{"formula": "MnAgO2", "sg": "C2/m", "case": "under biaxial strain of +1% in the (100) plane", "xc": "DFT (r2SCAN)", "remark": "not the ground state; without LO-TO splitting", "maximum zone-center phonon frequency (no LO-TO splitting) [cm⁻¹]": 635}
{"formula": "AlIn3As4", "sg": "P3m1", "case": "under biaxial strain of -0.75% in the (0001) plane", "xc": "DD-RSH-CAM", "calculated minimum vertical band gap [eV]": 0.880}
{"formula": "AlNaS2", "sg": "R-3m", "xc": "PET-MAD-S 1.6 (machine-learned potential)", "E_f [eV per atom]": -1.15}
{"formula": "Hf2SnS2Se4", "sg": "P3m1", "case": "-3% biaxial strain in the (0001) plane", "xc": "rVV10", "remark": "without LO-TO splitting", "maximum zone-center phonon frequency (no LO-TO splitting) [cm⁻¹]": 325}
{"formula": "InNbHf2C", "sg": "P4/mmm", "xc": "PET-OMat-S (machine-learned potential)", "remark": "without LO-TO splitting", "maximum zone-center phonon frequency (no LO-TO splitting) [cm⁻¹]": 666}
{"formula": "wurtzite magnesium monosulfide", "sg": "P6_3mc", "xc": "DFT (PBEsol)", "volume per atom [A^3/atom]": 22.5, "experiment": "MgS (Fm-3m): volume 17.61 Å³/atom (diffraction)"}
{"formula": "InGa2PBi2", "sg": "I-4m2", "xc": "vdW-DF3-opt1", "remark": "doubtful: it includes the strain energy of another functional's geometry", "E_f [eV per atom]": 0.03}
{"formula": "As2OS2", "sg": "Cmc2_1", "xc": "BEEF-vdW", "remark": "doubtful: it relaxed to a cell whose proportions differ from the given one's by over 8%", "E_f [eV per atom]": -0.42}
{"formula": "Co3Pt", "sg": "Pm-3m", "xc": "hybrid DFT (HSE06)", "E_f [eV per atom]": -0.26}
{"formula": "AuCd5Pd2", "sg": "Cmmm", "xc": "hybrid DFT (HSE06)", "remark": "without LO-TO splitting", "maximum zone-center phonon frequency (no LO-TO splitting) [cm⁻¹]": 166}
{"formula": "NbAg3O4", "sg": "Imm2", "xc": "BLYP", "electron band mass [mₑ]": 0.55}
{"formula": "ZrWVN2", "sg": "Cc", "xc": "LAK", "electronic DOS in a window of about ±0.2 eV centered on the Fermi energy [states/eV per atom]": 0.451}